DFT results

B1 strontium sulphide by HSE06+D3 → lattice constant a 5.941 Å [measured: a = 6.02 Å]
monoclinic europium(III) phosphate by r2SCAN+D4 → lattice constant a 6.348 Å, lattice constant b 6.886 Å, lattice constant c 8.035 Å, cell angle β 126.47 degrees [measured: b = 6.864 Å (powder X-ray diffraction, on the paper's own axes)]